DFT results

At the DFT (PBEsol) level, CdMnS2 (cadmium manganese sulfide) (#8) shows a formation energy of -0.53 eV/atom.
According to DFT (PBEsol), Co2Pd intermetallic (#140) (same cell size and shape as Co2Cu) has an average distance from each atom to its closest neighbor of 2.156 Å and a mean bond length between the Pd site and its 10 nearest neighbours of 2.388 Å.
At the GLLB-SC level, alpha-quartz silicon(IV) oxide (#154) (at p = 4.5 GPa) shows a calculated VBM–CBM gap of 10.23 eV. Experimentally, SiO2 (quartz, P3121) at ambient pressure has a band gap of 9.0 eV (approximate).
At the DFT (r2SCAN) level, MnCoNi2 intermetallic (#47) (ε_[001] = -1%, uniaxial) shows a calculated VBM–CBM gap of 0.00 eV.
According to DFT (PBEsol), ordered Sn0.125Si0.875 (#6) has a Debye characteristic temperature from elastic data of 482.4 K.
According to GLLB-SC, Ta2O5 (Cmmm) (+1.5% uniaxial strain along [010]) (remark: doubtful) has an electron band mass of 0.55 m₀.
At the DFT-LDA level, Ba2PbTiO6 (barium lead titanium oxide) (#25) shows a calculated minimum direct band gap of 0.768 eV.
According to HSE06@PBE, ordered Ga1.5Al0.5O3 (#8) (-1.5% (010) biaxial strain, out-of-plane dimension fixed) has a calculated minimum direct band gap of 4.744 eV. In experiments on Ga1.5Al0.5O3 (alloy, monoclinic beta, C2/m), the band gap is 5.15 eV (film, XPS energy loss onset).
According to DFT (PBEsol), Pb4Sn2P2O13 (#44) (same cell size and shape as Pb4Sn2Sb2O13) has an average distance from each atom to its closest neighbor of 1.961 Å and a mean bond length between the P site and its 6 nearest neighbours of 1.832 Å.
According to PBE+U, Mn6WO12 (R-3) has a maximum spin magnetic moment on a single atom of 3.990 μB.
According to DFT (PBEsol), ScPb2NbO6 (scandium lead niobium oxide) (#38) (under biaxial strain of +1% in the (001) plane) (remark: without LO-TO splitting) has an ω_max(Γ) of 712 cm⁻¹.
At the DFT (r2SCAN) level, Ba2ZrTiO6 (barium zirconium titanium oxide) (#123) shows a calculated minimum direct band gap of 2.822 eV.
At the DFT (PBE) level, lead zirconate titanate 50/50 (#25) shows a volume per atom of 14.3 Å^3/atom.
According to HSE06@PBE, potassium iodide (#194) (at p = 1 GPa) has a calculated VBM–CBM gap of 4.83 eV. Experiment gives KI (rocksalt, Fm-3m) at ambient pressure a band gap of 6.0 eV.
At the SevenNet-0 (machine-learned potential) level, TaNbS5 (tantalum niobium sulfide) (#38) (remark: doubtful: it relaxed to a cell whose proportions differ from the given one's by over 8%) shows a volume per atom of 25.2 Å^3/atom.
According to DFT (PBE), Ga2Al2GeO8 (#8) (under biaxial strain of -0.8% in the (001) plane) has a volume per atom of 10.7 Å^3/atom.
According to DFT (PBEsol), cadmium(II) telluride has a mass density of 5.812 g/cm³, an average distance from each atom to its closest neighbor of 2.813 Å, a cell parameter a of 6.497 Å and a mean bond length between the Cd site and its 4 nearest neighbours of 2.813 Å. In experiments on it, the density is 5.8 g/cm³ (zincblende, 300 K) and a = 6.46 Å (diamond-like).
At the DFT (PBEsol) level, SnSi5 (tin silicide) (#164) shows a D(E) averaged from about 0.4 eV below to about 0.4 eV above EF of 0.104 states/eV per atom.
At the DFT (PBEsol) level, Co5AgNi4 intermetallic (#156) shows a mass density of 9.554 g/cm³, an average distance from each atom to its closest neighbor of 2.432 Å, a cell parameter a of 2.510 Å, a cell length c of 20.30 Å and a mean bond length between the Ag site and its 12 nearest neighbours of 2.626 Å.
At the MACE-MPA-0 (machine-learned potential) level, ScMn6Ge6 (scandium manganese germanide) (#191) shows a volume per atom of 14.2 Å^3/atom. In the lab, it shows a volume of 14.33 Å³/atom (diffraction).
At the DFT-LDA level, MoSTe (#8) (+4.5% [001] uniaxial strain, lateral dimensions fixed) shows a total energy per atom referenced to zero strain of 19.63 meV per atom and a uniaxial stress (tension positive) of 6.245 GPa.
According to DFT-LDA, ordered TlI0.5Br0.5 (#123) has a lowest zone-center optical phonon frequency (negative if imaginary) of 10.03 cm⁻¹.
At the DFT-LDA level, Sr2NbWO6 (strontium niobium tungsten oxide) (#83) (at p = 8 GPa) shows a D(E) averaged from about 0.2 eV below to about 0.2 eV above EF of 0.221 states/eV per atom.
At the DFT (PBEsol) level, Fe3WSb4 (iron tungsten antimonide) (#10) shows a mass density of 9.757 g/cm³, an average distance from each atom to its closest neighbor of 2.535 Å, a cell parameter a of 4.990 Å, a b of 3.975 Å, a cell length c of 7.195 Å and a lattice angle β of the conventional cell of 90.57 deg.
According to PET-MAD-S 1.6 (machine-learned potential), PtBi2 (P-3m1) (started as C2/m) has a formation energy of -0.21 eV/atom.
At the PBE+D3(BJ) level, SbNbS4 (#187) shows a formation energy of -0.55 eV/atom.
At the DFT (PBEsol) level, GaAlO3 (gallium aluminum oxide) (#148) (remark: doubtful: it includes the strain energy of another functional's geometry) shows an energy per atom referenced to the R32 atomic arrangement of -6.200 meV per atom.
At the DFT-LDA level, ordered MoSe0.25Te1.75 (#6) (under biaxial strain of +1.5% in the (001) plane) shows an electron band mass of 0.76 m₀.
According to AM05, pyrochlore Pb2Ta2O7 (Fd-3m) has a hole effective mass (harmonic mean over directions) of 1.953 m₀.
At the DFT (PBEsol) level, IrNi2GeSi2 (#6) shows a formation energy of -0.47 eV/atom.
At the SevenNet-l3i5 (machine-learned potential) level, W3SnC (tungsten tin carbide) (#221) shows an isotropic shear modulus μ (Hill approximation) of 55.05 GPa, a Hill-averaged Young's modulus of 152.9 GPa, a C11 of 340.0 GPa, a C12 of 172.8 GPa, a C44 of 41.36 GPa and a Voigt-Reuss-Hill Poisson ratio ν_VRH of 0.389.
According to MACE-MPA-0 (machine-learned potential), Ga2CS (#160) (ε_[0001] = +1%, uniaxial) has a volume per atom of 16.1 Å^3/atom.